We ran DFT (r2SCAN) on BiGa [No. 225] and found that its electronic density of states near the Fermi level (within about 0.2 eV) is 0.558 states/eV per atom and its mean Fermi speed is 12.45 10⁵ m/s.
We ran PET-OMat-S+D3(BJ) (machine-learned potential) on In2Al2N3P [Cm] (+1.5% uniaxial strain along [001]) and found that its lowest optical-branch frequency at the BZ center (negative for an imaginary mode) is 84.60 cm^-1.
We ran rVV10 on InSb3STe5 [No. 6] (with the lattice vectors of BiSb3STe5) and found that its lowest optical-branch frequency at the BZ center (negative for an imaginary mode) is 29.29 cm^-1.
Experimentally, unstrained AlAgO2 (orthorhombic β, Pna21) has a band gap of 2.95 eV. We ran OFR2 on AlAgO2 [No. 194] (+1.5% [1-100] uniaxial strain) and found that its calculated E_gap is 1.61 eV.
We ran AM05 on Ga3Al3P4Bi2 [Pmm2] (remark: doubtful: it includes the strain energy of another functional's geometry) and found that its E_form is -0.21 eV/atom.
When NbTiGe [I4/mmm] is calculated with hybrid DFT (HSE06), the calculated E_gap is 0.00 eV.
We ran rev-vdW-DF2 on Sn2ReS2Se4 [No. 156] (remark: doubtful: it includes the strain energy of another functional's geometry) and found that its E_form is -0.24 eV/atom.
We ran DFT-PBEsol on ZnRa2SeO6 [No. 225] and found that its E_form is -1.72 eV/atom.
Measurements on TiCaO3 (Pnma) find a thermal conductivity of 0.0473 W/(cm K) (317.8 K), a thermal conductivity of 4.7 W/(m K) (298 K) and a thermal conductivity of 4 W/(m K) (295 K). We ran PET-OMAD-S+D3(BJ) (machine-learned potential) on TiCaO3 [No. 161] and found that its mean κ_lat (T = 300 K) is 3.719 W m-1 K-1, its basal-plane (⊥ c) lattice thermal conductivity at T = 300 K is 3.589 W m-1 K-1, its lattice contribution to the c-axis thermal conductivity at 300 K is 3.980 W m-1 K-1 and its orientation-averaged phonon thermal conductivity at 300 K for isotopically pure material is 3.730 W m-1 K-1.
When unstrained As2Se3 (phase not stated) is measured, the smallest direct gap is 2.2 eV (single crystal, optical absorption and photoconduction). When As2Se3 [No. 12] (-1% [010] uniaxial strain) is calculated with PBE0, the calculated direct band gap is 1.710 eV.
We ran optB88-vdW+U on LuAgO2 [P63/mmc] and found that its V/N is 15.8 Å³ per atom.
We ran DFT-PBEsol on AlLaGe [No. 191] (with the lattice vectors of LaGaGe) and found that its electronic density of states near the Fermi level (within about 0.2 eV) is 0.298 states/eV per atom, its intraband plasma frequency ω_p (isotropic average) is 3.128 eV, its in-plane Drude plasma frequency is 3.274 eV, its ω_p ∥ c is 2.812 eV, its direction-averaged ρλ is 27.32 10⁻¹⁶ Ω m² and its ab-plane ρ × λ is 26.18 10⁻¹⁶ Ω m².
When AgAuTi4 [No. 65] is calculated with SevenNet-0 (machine-learned potential) (remark: without LO-TO splitting), the maximum zone-center phonon frequency (no LO-TO splitting) is 263 cm^-1.
When MgTe [No. 166] (+2% [11-20] uniaxial strain) is calculated with r²SCAN+D3(BJ) (remark: without LO-TO splitting), the maximum zone-center phonon frequency (no LO-TO splitting) is 258 cm^-1.
In the lab, LiO2Cl (P42/ncm) shows a volume of 14.35 Å³/atom (293 K, diffraction). We ran rVV10 on LiO2Cl [Cmcm] and found that its V/N is 13.9 Å³ per atom.
When AgBa2As [No. 166] is calculated with DFT (r2SCAN), the calculated direct band gap is 0.940 eV.